formula & symmetry & case & method & result & lab value \\
\hline
RbGaSe$_{3}$ & R-3, #148 & - & r2SCAN+rVV10 & density 4.25 g/cc; energy relative to the most stable decomposition products 62 meV/atom; atomization energy per atom 3.25 eV atom⁻¹ & - \\
BaCeO(O$_{2}$)$_{2}$ & Pmmm, #47 & - & r²SCAN & density 6.00 g/cc; energy relative to the most stable decomposition products 72 meV/atom; atomization energy per atom 5.31 eV atom⁻¹ & - \\
Na5Cu5O6F2 & P21/m & - & r²SCAN & heat of formation -1.43 eV atom⁻¹ & - \\
Pd$_{5}$B$_{2}$ & C2/c, #15 & - & r²SCAN & density 10.58 g/cc; energy relative to the most stable decomposition products 8 meV/atom; atomization energy per atom 4.96 eV atom⁻¹; density of states at the Fermi level 0.31 per eV per atom & density = 10.684 g/cm³ (X-ray) \\
Na$_{2}$Ca$_{2}$Y$_{3}$Bi$_{4}$Se$_{2}$ & R-3m, #166 & no spin & r2SCAN+rVV10 & cell volume per atom 29.6 Å3/atom & - \\
Hf$_{2}$SbN$_{2}$ & Fddd, #70 & - & r²SCAN & cell volume per atom 19.3 Å3/atom & - \\
NiCu$_{8}$Ge$_{3}$ & P6$_{3}$, #173 & - & r²SCAN & K$_{0}$ 137 GPa & - \\
MgFe$_{2}$Ir$_{4}$Be & I4$_{1}$/amd, #141 & - & r²SCAN & K$_{0}$ 236 GPa & - \\
KSr$_{4}$GdYAl(BO$_{3}$)$_{6}$ & P1, #1 & - & HSE06 & theoretical VBM–CBM gap 6.71 eV & - \\
La$_{4}$GeS$_{2}$ (001) & Cmcm, #63 & - & r²SCAN & surface energy 0.77 J/m^2 & - \\
TlPaO$_{3}$ & Fd-3m, #227 & - & r²SCAN & magnetic moment 0.00 Bohr magnetons per atom & - \\
Pb$_{2}$AlNbO$_{6}$ & Fm-3m, #225 & - & r²SCAN & K$_{0}$ 189 GPa & - \\
SmRu$_{2}$Si$_{2}$ (001) & I4/mmm, #139 & - & LDA & surface energy 1.76 J/m^2 & - \\
Mg$_{3}$ZnO$_{4}$ & R-3m, #166 & - & a hybrid's calculation of manganese's light (HSE06 ΔSCF on r2SCAN+U's structure, scaled to measurement) & Mn²⁺ emission energy 1.71 eV & - \\
palladium(II) selenide (PdSe) & P4$_{2}$/mmc, #131 & - & HSE06 & cell volume per atom 21.9 Å3/atom & PdSe (P42/mbc): volume = 19.50 Å³/atom (153 K, diffraction) \\
BaSr$_{3}$Be$_{4}$F$_{16}$ & P-4, #81 & - & r²SCAN & magnetic moment 0.00 Bohr magnetons per atom & - \\
MgAu$_{2}$HfO$_{4}$ & P2/m, #10 & substitutional N impurity at the O site & the study of a defect in HSE06 (with r2SCAN's lattice and size correction) & HSE06 defect acceptor level above the VBM 0.08 eV; HSE06 trap depth of the deepest defect level, relative to the nearest band edge 0.08 eV & - \\
SrGe$_{4}$O$_{9}$ & P321, #150 & - & r²SCAN & elongation of the Wulff shape 1; flatness of the minimum-surface-energy crystal shape 1.39; percentage area of the main crystallographic form in the equilibrium habit 83 %; weighted surface energy γ̄ (Wulff shape) 0.91 J/m^2; 5 nm particle formation energy -1.979 eV atom⁻¹; particle sphericity from the Wulff construction 0.90 & - \\
Zr$_{2}$Fe$_{2}$GeSi (11-22) & P-6, #174 & - & r²SCAN & surface energy 1.91 J/m^2 & - \\
Nb$_{6}$O (110) & Fddd, #70 & - & r²SCAN & surface energy 2.41 J/m^2 & - \\
Lu$_{7}$InCr$_{12}$O$_{48}$ & C2, #5 & - & r²SCAN & K$_{0}$ 75 GPa & - \\
YCI & C2/m, #12 & - & r2SCAN+D4 & magnetic moment 0.00 Bohr magnetons per atom & - \\
Li4MgZr3N6 & P3m1 & - & r²SCAN & heat of formation -1.33 eV atom⁻¹ & - \\
Ba13Au14Bi14 & R-3m & (0001) surface & r²SCAN & work function φ 5.24 eV & - \\
cesium lead fluoride (CsPbF$_{3}$) & R-3, #148 & - & HSE06 & magnetic moment 0.00 Bohr magnetons per atom & - \\
magnesium tungstate (MgWO$_{4}$) & P-1, #2 & - & r²SCAN & K$_{0}$ 60 GPa & MgWO4 (P2/c): bulk modulus = 144 GPa (single crystal, high-pressure single-crystal diffraction of Macavei and Schulz) \\
Mo3N & Amm2 & - & r²SCAN & density 9.68 g/cc; energy relative to the most stable decomposition products 81 meV/atom; atomization energy per atom 5.61 eV atom⁻¹; density of states at the Fermi level 0.69 per eV per atom & - \\
Tl2InGaTe4 & I-42m & - & r2SCAN+rVV10 & density 7.18 g/cc; energy relative to the most stable decomposition products 3 meV/atom; atomization energy per atom 2.99 eV atom⁻¹ & - \\
Sn$_{2}$Te$_{5}$ & C2/m, #12 & - & r2SCAN+rVV10 & E$_{exf}$ per unit area 24.3 meV Å⁻² & - \\
Ba$_{5}$Bi$_{6}$TeCl$_{30}$ & C2, #5 & - & HSEsol & theoretical minimum vertical gap between the valence and conduction bands 1.98 eV; theoretical E$_{gap}$ with SO coupling 1.50 eV; density 3.83 g/cc; energy relative to the most stable decomposition products 90 meV/atom & - \\
Mg$_{2}$HfSn$_{2}$Se$_{8}$ & P4$_{3}$, #78 & Cu interstitial & r2SCAN+rVV10 & effective volume of one added copper atom 6.2 Å³; Cu-induced change in net cell magnetic moment (one atom added) 0.00 μB & - \\
Hf$_{11}$Au$_{6}$N$_{6}$ (001) & Pmmn, #59 & - & r²SCAN & r2SCAN E$_{ads}$(H$_{2}$O, molecular) -0.38 eV & - \\